Computed values

Crystal & Space group & System & Method & Result & lab value \\
\hline
GeHfO4 & Amm2 & - & r2SCAN & calculated smallest direct gap 5.055 eV & - \\
La2AlInO6 (lanthanum aluminum indium oxide) & R-3 & - & GW (G₀W₀@PBE) & calculated smallest direct gap 6.095 eV; median energy of the optical transitions 10.17 eV & - \\
calcium scandate & Pnma & - & r2SCAN+rVV10 & calculated smallest direct gap 4.000 eV & - \\
AuAgS4 (gold silver sulfide) & P2/c & (001) biaxial strain, ε = +2% & PBEsol & calculated smallest direct gap 0.738 eV & - \\
Hg2Zn5S7 & I-4m2 & -3% biaxial strain in the (001) plane, other dimensions held & PBEsol+D3(BJ) & calculated smallest direct gap 1.065 eV & - \\
InAl3STe5 & Cm & using the InSb3STe5 cell parameters & BEEF-vdW & calculated smallest direct gap 0.958 eV & - \\
YGeTaO6 & P312 & (0001) biaxial strain, ε = -1% & mBJ & calculated smallest direct gap 5.332 eV & - \\
hexagonal cadmium selenide & - & uniaxial [1-100] strain of -1.2% & DD-r2SCANH & calculated smallest direct gap 1.888 eV & unstrained CdSe (α, P63mc): band gap = 1.74 eV (298 K) \\
LiSc2BiO6 (lithium scandium bismuth oxide) & R3 & (0001) biaxial strain, ε = -1.5% & HSE06 & calculated smallest direct gap 4.119 eV; energy relative to the unstrained cell 4.922 meV/atom; mean in-plane stress, positive in tension -4.482 GPa & - \\
Pb4Hf3O10 (lead hafnium oxide) & I4/mmm & using the Ba4Hf3O10 cell parameters & HSE06 & calculated smallest direct gap 3.131 eV & - \\
bismuth trifluoride & P63/mmc & P = 7.5 GPa & HSE06 & calculated smallest direct gap 7.007 eV; median energy of the optical transitions 9.867 eV & - \\
CuAlSSe & I212121 & (010) biaxial strain, ε = +3% & HSEsol & calculated smallest direct gap 2.442 eV & - \\
C38H22 & P21/c & P = 2 GPa & GW (G₀W₀@r2SCAN) & calculated smallest direct gap 2.481 eV & - \\
CdZnTe2 (cadmium zinc telluride) & P-4m2 & uniaxial [110] strain of +3%, laterally clamped & HSEsol & calculated smallest direct gap 1.427 eV; median energy of the optical transitions 4.798 eV & - \\
vanadium pentoxide & C2/c & using the Ta2O5 cell parameters & HSE06 & calculated smallest direct gap 2.871 eV & unstrained V2O5 (Pmmn): smallest direct gap = 2.3 eV (powder, diffuse reflectance) \\
Zn6SSe2Te3 & Pm & (001) biaxial strain, ε = +3% & WC & calculated smallest direct gap 0.858 eV & - \\
Cd4SeSTe2 & Aem2 & - & r2SCAN & calculated smallest direct gap 1.038 eV & - \\
Hf2Ag2ZnF14 (hafnium silver zinc fluoride) & C2/m & P = 7.5 GPa & HSE06 & calculated smallest direct gap 1.484 eV & - \\
KMgCuS2 (potassium magnesium copper sulfide) & P2/c & - & r2SCAN & calculated smallest direct gap 2.771 eV & - \\
ReO3-type tungsten trioxide & - & shear strain of +4.5% between the [110] and [001] directions & HSE06 & calculated smallest direct gap 2.679 eV; energy relative to the unstrained cell 6.675 meV/atom; shear stress 3.500 GPa & unstrained WO3 (P21/c): smallest direct gap = 3.5 eV (direct optical gap, photoelectrochemical) \\
C4H5PO4S & P-1 & - & rVV10 & calculated smallest direct gap 2.609 eV & - \\
MgCd2Zn3S6 & P3m1 & +2% biaxial strain in the (11-20) plane & GW (G₀W₀@PBE) & calculated smallest direct gap 2.282 eV & - \\
germanium diselenide & I-42d & (001) biaxial strain, ε = +2.4% & evGW@r2SCAN & calculated smallest direct gap 3.549 eV & unstrained GeSe2 (P21/c): band gap = 2.5 eV (crystalline) \\
In2GaAlO6 (indium gallium aluminum oxide) & Cm & (010) biaxial strain, ε = -0.5% & mBJ & calculated smallest direct gap 3.906 eV & - \\
epsilon-iron monosilicide & P213 & - & HSE06 & calculated smallest direct gap 1.516 eV; shear modulus (Hill average) 185.9 GPa; Young's modulus (Hill average) 449.6 GPa; elastic constant C11 481.0 GPa; elastic constant C12 146.4 GPa; elastic constant C44 199.4 GPa & smallest direct gap = 0.07 eV (cubic FeSi (B20), single crystal, 7 K, spectroscopic ellipsometry), shear modulus = 116.5 GPa (ultrasonic interferometry with synchrotron X-rays), Young's modulus = 310 GPa, C11 = 316.7 GPa (single crystal, 300 K), C12 = 113 GPa (single crystal, 300 K), C44 = 125.2 GPa (single crystal, 300 K) \\
TlPS3 & Immm & - & revPBE0 & calculated smallest direct gap 3.603 eV; median energy of the optical transitions 7.762 eV & - \\
PbGe3Te4 & R3m & P = 1 GPa & BEEF-vdW & calculated smallest direct gap 0.867 eV & - \\
C28H16N2 & C2/c & at 3 GPa & LDA & calculated smallest direct gap 1.401 eV & - \\
C18H4Cl4As4S4 & P-1 & P = 2 GPa & rVV10 & calculated smallest direct gap 0.863 eV & - \\
lutetium chloride & P63/m & using the LuBr3 cell parameters & rev-vdW-DF2 & calculated smallest direct gap 3.997 eV & - \\
InAl3P3Sb & Pmm2 & - & PBEsol0 & calculated smallest direct gap 2.174 eV & - \\
RbNa2TcO4 (rubidium sodium technetium oxide) & I-4 & - & DD-r2SCANH & calculated smallest direct gap 3.572 eV & - \\